Computed values

When scheelite-type CsTcO4 (I41/a) is calculated with r2SCANh, the average volume per atom is 21.2 Å^3/atom.
We ran r2SCAN on WVC<sub>2</sub> (#194) and found that its average volume per atom is 9.6 Å^3/atom.
As measured, NbO2 (I41/a) has a volume of 11.71 Å³/atom (diffraction). When NbO<sub>2</sub> (#14) is calculated with r2SCAN+D4, the average volume per atom is 11.7 Å^3/atom.
When AgSiAs (#160) is calculated with r2SCAN+rVV10, the average volume per atom is 22.7 Å^3/atom.
We ran r2SCAN on NiFeB<sub>2</sub> (#26) and found that its average volume per atom is 8.0 Å^3/atom.
Experimentally, TiS3 (P21/m) has a volume of 18.12 Å³/atom (293 K, diffraction). When TiS<sub>3</sub> (#11) is calculated with r2SCAN+rVV10, the average volume per atom is 18.6 Å^3/atom.
When Mn<sub>2</sub>Ba<sub>2</sub>As<sub>2</sub>O (#115) is calculated with r2SCAN, the average volume per atom is 24.0 Å^3/atom.
We ran r2SCAN on RbF<sub>2</sub> (#139) and found that its average volume per atom is 19.8 Å^3/atom.